a learned potential, on a structure that the potential relaxed and DFT didn't run on Sb4As2Te3 (P-3m1) finished: volume after relaxation with a machine-learning interatomic potential instead of DFT = 28.02 Å^3/atom, formation energy from a machine-learning potential on its own relaxed structure without DFT relaxation = -0.032 eV/atom, MLP-predicted formation energy with respect to competing phases for a structure relaxed by the MLP only, without DFT = 43 meV per atom
a learned potential, on a structure that the potential relaxed and DFT didn't run on Be2Zn (P63/mmc) finished: volume after relaxation with a machine-learning interatomic potential instead of DFT = 9.98 Å^3/atom, formation energy from a machine-learning potential on its own relaxed structure without DFT relaxation = 0.077 eV/atom, MLP-predicted formation energy with respect to competing phases for a structure relaxed by the MLP only, without DFT = 77 meV per atom
a learned potential, on a structure that the potential relaxed and DFT didn't run on BaLaNiRhC4 (P41) finished: volume after relaxation with a machine-learning interatomic potential instead of DFT = 15.09 Å^3/atom, formation energy from a machine-learning potential on its own relaxed structure without DFT relaxation = -0.234 eV/atom, MLP-predicted formation energy with respect to competing phases for a structure relaxed by the MLP only, without DFT = 77 meV per atom
a learned potential, on a structure that the potential relaxed and DFT didn't run on Re3H (R-3c) finished: volume after relaxation with a machine-learning interatomic potential instead of DFT = 11.39 Å^3/atom, formation energy from a machine-learning potential on its own relaxed structure without DFT relaxation = 0.029 eV/atom, MLP-predicted formation energy with respect to competing phases for a structure relaxed by the MLP only, without DFT = 32 meV per atom
a learned potential, on a structure that the potential relaxed and DFT didn't run on Rh2Te (Fm-3m) finished: volume after relaxation with a machine-learning interatomic potential instead of DFT = 17.80 Å^3/atom, formation energy from a machine-learning potential on its own relaxed structure without DFT relaxation = -0.184 eV/atom, MLP-predicted formation energy with respect to competing phases for a structure relaxed by the MLP only, without DFT = 85 meV per atom
a learned potential, on a structure that the potential relaxed and DFT didn't run on Ir4GaSi3 (R3) finished: volume after relaxation with a machine-learning interatomic potential instead of DFT = 13.32 Å^3/atom, formation energy from a machine-learning potential on its own relaxed structure without DFT relaxation = -0.525 eV/atom, MLP-predicted formation energy with respect to competing phases for a structure relaxed by the MLP only, without DFT = 99 meV per atom
a learned potential, on a structure that the potential relaxed and DFT didn't run on Li2FeAs (P4/nmm) finished: volume after relaxation with a machine-learning interatomic potential instead of DFT = 13.14 Å^3/atom, formation energy from a machine-learning potential on its own relaxed structure without DFT relaxation = -0.382 eV/atom, MLP-predicted formation energy with respect to competing phases for a structure relaxed by the MLP only, without DFT = 211 meV per atom
a learned potential, on a structure that the potential relaxed and DFT didn't run on Ti2V2W2Cd (I4/mmm) finished: volume after relaxation with a machine-learning interatomic potential instead of DFT = 15.92 Å^3/atom, formation energy from a machine-learning potential on its own relaxed structure without DFT relaxation = -0.018 eV/atom, MLP-predicted formation energy with respect to competing phases for a structure relaxed by the MLP only, without DFT = 60 meV per atom
a learned potential, on a structure that the potential relaxed and DFT didn't run on ScZrNb13 (I4mm) finished: volume after relaxation with a machine-learning interatomic potential instead of DFT = 18.59 Å^3/atom, formation energy from a machine-learning potential on its own relaxed structure without DFT relaxation = 0.034 eV/atom, MLP-predicted formation energy with respect to competing phases for a structure relaxed by the MLP only, without DFT = 37 meV per atom
a learned potential, on a structure that the potential relaxed and DFT didn't run on K2SeS4 (P212121) finished: volume after relaxation with a machine-learning interatomic potential instead of DFT = 26.51 Å^3/atom, formation energy from a machine-learning potential on its own relaxed structure without DFT relaxation = -0.656 eV/atom, MLP-predicted formation energy with respect to competing phases for a structure relaxed by the MLP only, without DFT = 47 meV per atom
a learned potential, on a structure that the potential relaxed and DFT didn't run on Zr2Nb12N (P4mm) finished: volume after relaxation with a machine-learning interatomic potential instead of DFT = 17.45 Å^3/atom, formation energy from a machine-learning potential on its own relaxed structure without DFT relaxation = -0.243 eV/atom, MLP-predicted formation energy with respect to competing phases for a structure relaxed by the MLP only, without DFT = 26 meV per atom
a learned potential, on a structure that the potential relaxed and DFT didn't run on Tl2TaPN4 (I-4) finished: volume after relaxation with a machine-learning interatomic potential instead of DFT = 16.05 Å^3/atom, formation energy from a machine-learning potential on its own relaxed structure without DFT relaxation = -0.334 eV/atom, MLP-predicted formation energy with respect to competing phases for a structure relaxed by the MLP only, without DFT = 162 meV per atom
a learned potential, on a structure that the potential relaxed and DFT didn't run on Ir4P10Te3 (C2/m) finished: volume after relaxation with a machine-learning interatomic potential instead of DFT = 16.91 Å^3/atom, formation energy from a machine-learning potential on its own relaxed structure without DFT relaxation = -0.340 eV/atom, MLP-predicted formation energy with respect to competing phases for a structure relaxed by the MLP only, without DFT = 267 meV per atom
a learned potential, on a structure that the potential relaxed and DFT didn't run on silver ditungstate (Ag2W2O7) (Ima2) finished: volume after relaxation with a machine-learning interatomic potential instead of DFT = 12.42 Å^3/atom, formation energy from a machine-learning potential on its own relaxed structure without DFT relaxation = -1.496 eV/atom, MLP-predicted formation energy with respect to competing phases for a structure relaxed by the MLP only, without DFT = 181 meV per atom [observed: Ag2W2O7 (P-1): volume = 13.88 Å³/atom (diffraction)]
a learned potential, on a structure that the potential relaxed and DFT didn't run on LiZrPtTl (F-43m) finished: volume after relaxation with a machine-learning interatomic potential instead of DFT = 17.09 Å^3/atom, formation energy from a machine-learning potential on its own relaxed structure without DFT relaxation = -0.648 eV/atom, MLP-predicted formation energy with respect to competing phases for a structure relaxed by the MLP only, without DFT = 54 meV per atom
a learned potential, on a structure that the potential relaxed and DFT didn't run on RuRhAs (F-43m) finished: volume after relaxation with a machine-learning interatomic potential instead of DFT = 15.24 Å^3/atom, formation energy from a machine-learning potential on its own relaxed structure without DFT relaxation = -0.198 eV/atom, MLP-predicted formation energy with respect to competing phases for a structure relaxed by the MLP only, without DFT = 169 meV per atom
a learned potential, on a structure that the potential relaxed and DFT didn't run on CaPdO2 (P4/mmm) finished: volume after relaxation with a machine-learning interatomic potential instead of DFT = 12.45 Å^3/atom, formation energy from a machine-learning potential on its own relaxed structure without DFT relaxation = -1.834 eV/atom, MLP-predicted formation energy with respect to competing phases for a structure relaxed by the MLP only, without DFT = 167 meV per atom
a learned potential, on a structure that the potential relaxed and DFT didn't run on LaNb6S8 (P-6) finished: volume after relaxation with a machine-learning interatomic potential instead of DFT = 17.41 Å^3/atom, formation energy from a machine-learning potential on its own relaxed structure without DFT relaxation = -1.355 eV/atom, MLP-predicted formation energy with respect to competing phases for a structure relaxed by the MLP only, without DFT = 72 meV per atom
a learned potential, on a structure that the potential relaxed and DFT didn't run on GeSb4Te4 (P-3m1) finished: volume after relaxation with a machine-learning interatomic potential instead of DFT = 29.16 Å^3/atom, formation energy from a machine-learning potential on its own relaxed structure without DFT relaxation = -0.017 eV/atom, MLP-predicted formation energy with respect to competing phases for a structure relaxed by the MLP only, without DFT = 77 meV per atom
a learned potential, on a structure that the potential relaxed and DFT didn't run on Y2Sc4SiS5 (P-3m1) finished: volume after relaxation with a machine-learning interatomic potential instead of DFT = 18.99 Å^3/atom, formation energy from a machine-learning potential on its own relaxed structure without DFT relaxation = -1.878 eV/atom, MLP-predicted formation energy with respect to competing phases for a structure relaxed by the MLP only, without DFT = 79 meV per atom
a learned potential, on a structure that the potential relaxed and DFT didn't run on Au2Zn3 (Fdd2) finished: volume after relaxation with a machine-learning interatomic potential instead of DFT = 15.17 Å^3/atom, formation energy from a machine-learning potential on its own relaxed structure without DFT relaxation = -0.207 eV/atom, MLP-predicted formation energy with respect to competing phases for a structure relaxed by the MLP only, without DFT = 38 meV per atom
a learned potential, on a structure that the potential relaxed and DFT didn't run on PbP (Fm-3m) finished: volume after relaxation with a machine-learning interatomic potential instead of DFT = 23.18 Å^3/atom, formation energy from a machine-learning potential on its own relaxed structure without DFT relaxation = 0.231 eV/atom, MLP-predicted formation energy with respect to competing phases for a structure relaxed by the MLP only, without DFT = 232 meV per atom
a learned potential, on a structure that the potential relaxed and DFT didn't run on ZnTaS3 (Pnma) finished: volume after relaxation with a machine-learning interatomic potential instead of DFT = 20.41 Å^3/atom, formation energy from a machine-learning potential on its own relaxed structure without DFT relaxation = -0.968 eV/atom, MLP-predicted formation energy with respect to competing phases for a structure relaxed by the MLP only, without DFT = 157 meV per atom
a learned potential, on a structure that the potential relaxed and DFT didn't run on HgIn2O2SI2 (P-1) finished: volume after relaxation with a machine-learning interatomic potential instead of DFT = 24.60 Å^3/atom, formation energy from a machine-learning potential on its own relaxed structure without DFT relaxation = -1.012 eV/atom, MLP-predicted formation energy with respect to competing phases for a structure relaxed by the MLP only, without DFT = 81 meV per atom
a learned potential, on a structure that the potential relaxed and DFT didn't run on TlBaInMoO6 (F-43m) finished: volume after relaxation with a machine-learning interatomic potential instead of DFT = 13.55 Å^3/atom, formation energy from a machine-learning potential on its own relaxed structure without DFT relaxation = -2.106 eV/atom, MLP-predicted formation energy with respect to competing phases for a structure relaxed by the MLP only, without DFT = 92 meV per atom
a learned potential, on a structure that the potential relaxed and DFT didn't run on BiPtO3 (P1) finished: volume after relaxation with a machine-learning interatomic potential instead of DFT = 13.29 Å^3/atom, formation energy from a machine-learning potential on its own relaxed structure without DFT relaxation = -0.805 eV/atom, MLP-predicted formation energy with respect to competing phases for a structure relaxed by the MLP only, without DFT = 104 meV per atom
a learned potential, on a structure that the potential relaxed and DFT didn't run on MgAgBe4 (F-43m) finished: volume after relaxation with a machine-learning interatomic potential instead of DFT = 10.93 Å^3/atom, formation energy from a machine-learning potential on its own relaxed structure without DFT relaxation = 0.033 eV/atom, MLP-predicted formation energy with respect to competing phases for a structure relaxed by the MLP only, without DFT = 100 meV per atom
a learned potential, on a structure that the potential relaxed and DFT didn't run on Ba4Cu6ZnGe4P12 (I-43m) finished: volume after relaxation with a machine-learning interatomic potential instead of DFT = 19.07 Å^3/atom, formation energy from a machine-learning potential on its own relaxed structure without DFT relaxation = -0.441 eV/atom, MLP-predicted formation energy with respect to competing phases for a structure relaxed by the MLP only, without DFT = 95 meV per atom
a learned potential, on a structure that the potential relaxed and DFT didn't run on TiZnSi (Cmcm) finished: volume after relaxation with a machine-learning interatomic potential instead of DFT = 14.98 Å^3/atom, formation energy from a machine-learning potential on its own relaxed structure without DFT relaxation = -0.305 eV/atom, MLP-predicted formation energy with respect to competing phases for a structure relaxed by the MLP only, without DFT = 167 meV per atom
a learned potential, on a structure that the potential relaxed and DFT didn't run on Pd3GaI2 (P63/mmc) finished: volume after relaxation with a machine-learning interatomic potential instead of DFT = 21.63 Å^3/atom, formation energy from a machine-learning potential on its own relaxed structure without DFT relaxation = -0.352 eV/atom, MLP-predicted formation energy with respect to competing phases for a structure relaxed by the MLP only, without DFT = 149 meV per atom
a learned potential, on a structure that the potential relaxed and DFT didn't run on ordered Mg0.5Hg0.5Se2 (R-3) finished: volume after relaxation with a machine-learning interatomic potential instead of DFT = 23.23 Å^3/atom, formation energy from a machine-learning potential on its own relaxed structure without DFT relaxation = -0.563 eV/atom, MLP-predicted formation energy with respect to competing phases for a structure relaxed by the MLP only, without DFT = 57 meV per atom
a learned potential, on a structure that the potential relaxed and DFT didn't run on Ho2TcH6 (Fm-3m) finished: volume after relaxation with a machine-learning interatomic potential instead of DFT = 9.60 Å^3/atom, formation energy from a machine-learning potential on its own relaxed structure without DFT relaxation = -0.568 eV/atom, MLP-predicted formation energy with respect to competing phases for a structure relaxed by the MLP only, without DFT = 19 meV per atom